## orthorhombic ordered HgSe0.75Te0.25 (Pmm2, no. 25)
PBEsol results
lowest optical phonon at the zone centre (negative if imaginary): 17.19 cm⁻¹

## orthorhombic ordered Ta0.5Nb0.5C (Pmmn, no. 59)
r²SCAN results
density of states within about 0.2 eV of the Fermi level: 0.313 states/eV per atom

## cubic InMgBi (F-43m, no. 216), at p = 3 GPa
HSE03 results
remark: without LO-TO splitting
highest zone-center phonon: 156 cm-1

## triclinic V2O5 (P-1, no. 2), at p = 6 GPa
HISS results
volume: 11.6 Å³/atom
experimental value: V2O5 (Pmmn) at ambient pressure: volume 12.91 Å³/atom (diffraction)